{"formula": "GaBN2", "sg": "P3m1", "xc": "WC", "hole mass (harmonic mean over directions) [m_e]": 0.706}
{"formula": "Sr-Pt-Li compound Sr2PtLi", "sg": "R3m", "xc": "r2SCAN+SOC", "remark": "doubtful: it includes the strain energy of another functional's geometry", "formation energy [eV per atom]": -0.50}
{"formula": "rhombohedral AlBiO3", "sg": "R3c", "xc": "PET-MAD-S 1.6 (machine-learned potential)", "volume [Å³ per atom]": 11.1}
{"formula": "Sc3S4", "sg": "C2/m", "case": "-2.25% biaxial strain in the (010) plane, other dimensions held", "xc": "TM", "calculated band gap [eV]": 0.00}
{"formula": "Mn-Fe-Co-Ni compound Mn2Fe4CoNi5", "sg": "Pmm2", "xc": "DFT (PBEsol)", "volume [Å³ per atom]": 10.6}
{"formula": "GeMnTe3", "sg": "R-3", "case": "AFM, alternating (10-10) planes", "xc": "r2SCAN+rVV10", "remark": "doubtful: it includes the strain energy of another functional's geometry", "energy relative to the ferromagnetic start [meV per Mn atom]": 146.0}
{"formula": "titanium (Ti)", "sg": "Fm-3m", "xc": "rev-vdW-DF2", "transverse speed of sound in a polycrystal [km/s]": 2.705, "elastic Debye temperature [K]": 352.4, "measured": "Ti (P63/mmc): transverse speed of sound = 3.12 km/s (at room temperature); Ti (phase not stated): Debye temperature = 420 K (mostly from low-temperature calorimetry)"}
{"formula": "beryllium sodium fluoride BeNa2F4", "sg": "I-42m", "xc": "DFT (PBEsol)", "volume [Å³ per atom]": 12.8, "measured": "BeNa2F4 (P21/c): volume = 12.51 Å³/atom (diffraction)"}